{"formula": "AsNO", "sg": "I212121", "case": "on the lattice of PNO", "xc": "LDA", "calculated bandgap [eV]": 2.35}
{"formula": "Y6Al2C", "sg": "Fm-3m", "xc": "LDA", "calculated bandgap [eV]": 0.00}
{"formula": "ordered In₀.₂Al₀.₈Sb₀.₂P₀.₈", "sg": "Cm", "xc": "HSE06", "calculated bandgap [eV]": 1.50}
{"formula": "CaLa₂Al₂", "sg": "Cmmm", "xc": "rVV10", "calculated bandgap [eV]": 0.00}
{"formula": "PdNiO₂", "sg": "R3̄m", "case": "+1% biaxial strain in the (0001) plane, other dimensions held", "xc": "r2SCAN-L", "calculated bandgap [eV]": 0.00}
{"formula": "ordered Na₀.₅Li₀.₅Cl₀.₅Br₀.₅", "sg": "Pmm2", "xc": "HSE06", "calculated bandgap [eV]": 5.55}
{"formula": "K2SiP2", "sg": "Ibam", "xc": "HLE17", "calculated bandgap [eV]": 1.93}
{"formula": "CuGaI4", "sg": "I-4", "xc": "HSE06", "calculated bandgap [eV]": 3.19}
{"formula": "InBiSbTe", "sg": "P1̄", "xc": "HSE06", "calculated bandgap [eV]": 0.00}
{"formula": "Zr₂Ta₂CoIrSi₄", "sg": "C222", "xc": "PBEsol", "calculated bandgap [eV]": 0.00}
{"formula": "eta-AuSn₄", "sg": "Ccce", "case": "-1.5% uniaxial strain along [100]", "xc": "HSE06", "calculated bandgap [eV]": 0.00}
{"formula": "CaMg5Se6", "sg": "C2/m", "case": "at 2 GPa", "xc": "PBEsol", "calculated bandgap [eV]": 2.19}
{"formula": "Pt", "sg": "Fm3̄m", "case": "+3% uniaxial strain along [111], other dimensions held", "observed": "unstrained Pt (Fm-3m): band gap = 0 eV (a metal, no gap)", "xc": "r2SCAN", "calculated bandgap [eV]": 0.00}
{"formula": "Ba₂Ga₃Si", "sg": "P6/mmm", "case": "-2% biaxial strain in the (11-20) plane", "xc": "optB86b-vdW", "calculated bandgap [eV]": 0.00}
{"formula": "Na₂LiMoF₆", "sg": "Fm3̄m", "xc": "r2SCAN+SOC", "calculated bandgap [eV]": 2.19}
{"formula": "ordered Ga₀.₆Al₀.₄As", "sg": "Imm2", "observed": "Ga0.6Al0.4As (alloy, F-43m): band gap = 1.92 eV (film, 296 K, band-edge photoluminescence peak energy, composition by AES)", "xc": "HSE06", "calculated bandgap [eV]": 1.92}
{"formula": "SrPbS₂", "sg": "R3̄m", "xc": "HSE06", "calculated bandgap [eV]": 2.48}
{"formula": "ordered GaP₀.₅As₀.₅", "sg": "P3m1", "observed": "GaP0.5As0.5 (alloy, F-43m): band gap = 2.0 eV (300 K)", "xc": "LDA (VWN)", "calculated bandgap [eV]": 0.74}
{"formula": "K₃BrCl₂F₆", "sg": "C2/m", "xc": "AK13", "calculated bandgap [eV]": 4.26}
{"formula": "GaVO₄", "sg": "P2/c", "case": "on the lattice of GaTaO4", "xc": "DD-r2SCANH+SOC", "calculated bandgap [eV]": 3.10}
{"formula": "B2Sc3N5", "sg": "R3m", "xc": "HSE06", "calculated bandgap [eV]": 3.30}
{"formula": "Ag₂ZnSiO₄", "sg": "Pc", "case": "+3% biaxial strain in the (001) plane", "xc": "revPBE0", "calculated bandgap [eV]": 2.99}
{"formula": "Al₃P₂As", "sg": "Imm2", "xc": "HSE06", "calculated bandgap [eV]": 2.16}
{"formula": "6H-SiC", "sg": "P63mc", "observed": "band gap = 3.0 eV (6H, indirect)", "xc": "DD-PBE0", "calculated bandgap [eV]": 2.92}